Computed values

Q: What does DFT (PBEsol) give for tetragonal YInP2 (P4/mmm, tetragonal) (remark: without LO-TO splitting)?
A: The maximum zone-center phonon frequency (no LO-TO splitting) is 283 cm^-1.

Task: estimate the WC result for a two-dimensional crystal of PbCl2 (+1.5% biaxial strain in its plane) (remark: without LO-TO splitting).
Answer: maximum zone-center phonon frequency (no LO-TO splitting) 178 cm^-1

Q: What does MACE-MPA-0 (machine-learned potential) give for hexagonal PdSc2SnO6 (P-6m2, hexagonal) (remark: without LO-TO splitting)?
A: The maximum zone-center phonon frequency (no LO-TO splitting) is 646 cm^-1.

Task: estimate the PET-MAD-S 1.6 (machine-learned potential) result for tetragonal In2S2Te (I4/mmm, tetragonal) (remark: without LO-TO splitting).
Answer: maximum zone-center phonon frequency (no LO-TO splitting) 260 cm^-1

Q: What does DFT (PBE) give for trigonal Sc5AlN6 (P31m, trigonal) (remark: without LO-TO splitting)?
A: The maximum zone-center phonon frequency (no LO-TO splitting) is 647 cm^-1.

Q: What does DFT (PBE) give for B2 RuTi (remark: without LO-TO splitting)?
A: The maximum zone-center phonon frequency (no LO-TO splitting) is 220 cm^-1.

Q: What does DFT (r2SCAN) give for tiemannite (HgSe) (+2.4% biaxial strain in the (111) plane) (remark: without LO-TO splitting)?
A: The maximum zone-center phonon frequency (no LO-TO splitting) is 111 cm^-1.
Experimentally, unstrained HgSe (F-43m) has a highest zone-centre phonon of 133 cm⁻¹ (90 K, Raman scattering).

Q: What does DFT (PBEsol) give for InAl3P2As2 (P3m1) (on the lattice of GaAl3P2As2) (remark: without LO-TO splitting)?
A: The maximum zone-center phonon frequency (no LO-TO splitting) is 450 cm^-1.